DFT results

GGA-PBEsol run on HfZr3O8 in Amm2, neutral O vacancy (site 4 of 6), 24-atom cell finished: computed largest eigenvalue gap in the neighborhood of the Fermi level = 2.835 eV, computed E_LUMO − E_HOMO = 0.940 eV
DFT-LDA run on Se5S4 in P1 (remark: doubtful: it includes the strain energy of another functional's geometry) finished: E_form = 0.00 eV/atom
PET-OMat-S (machine-learned potential) run on Ge3C in P3m1, (11-20) surface, 9.0 Å film finished: γ_surf = 0.36 J/m²
r2SCAN meta-GGA run on InGaZnO4 in R3m, substitutional Cd on the Ga site, 1 in 4 finished: largest on-site spin moment = 0.240 Bohr magnetons
GGA-PBE run on ScAl2P3 in P-6m2, (11-20) surface, 7.2 Å film finished: D(E) averaged from about 0.2 eV below to about 0.2 eV above E_F = 0.289 states/eV per atom
GGA-PBEsol run on CrNbO4 in I-4m2, (100) surface, 3.9 Å film finished: computed energy gap = 0.46 eV; vs experiment: bulk CrNbO4 (alloy, P42/mnm): band gap = 2.39 eV (UV-vis diffuse reflectance)
r2SCAN meta-GGA run on WSSe in P-3m1, two-dimensional (2D) nanosheet, 2 layers finished: E_vac − E_CBM = 3.44 eV
GGA-PBEsol run on CaCuO2 in P4/mmm, neutral Ca-on-Cu antisite, 32-atom cell finished: D(E) averaged from about 0.4 eV below to about 0.4 eV above E_F = 0.156 states/eV per atom